DFT results

* tetragonal lithium peroxide (No. 136): DD-RSH-CAM computed band-gap energy 8.76 eV [experimental value: LiO (P63/mmc): optical gap 3.0 eV (powder, 295 K, UV/Vis diffuse reflectance)]
* alpha-molybdenum ditelluride: HSE06 computed band-gap energy 1.20 eV [experimental value: band gap 0.96 eV (2H (alpha), 77 K, scanning tunneling spectroscopy)]
* MgHg2Zn2S5 (Imm2): SCAN+rVV10 computed band-gap energy 1.01 eV
* FrRbAg2Te2 (P-3m1), +1.12% shear strain between [11-20] and [1-100]: HISS computed band-gap energy 1.51 eV
* cubic ordered ZnSe0.25S0.75 (No. 215): HSE06 computed band-gap energy 3.04 eV
* CaN2Cl2 (C2/m): evGW@r2SCAN computed band-gap energy 11.09 eV
* tetragonal MgLa2Y (No. 99), +1.6% biaxial (001) strain at constant perpendicular cell length: LDA computed band-gap energy 0.00 eV
* CsBa2O6I (R3): HSE06 computed band-gap energy 4.14 eV